ZnC4N6 (Pnma): theory against experiment

### Volume
| source | value | notes |
|---|---|---|
| r2SCAN+rVV10 | 14.99 Å³/atom | calculated |
| expt. | 15.53 Å³/atom | 123 K, diffraction |
| expt. | 15.53 Å³/atom | 123 K, diffraction |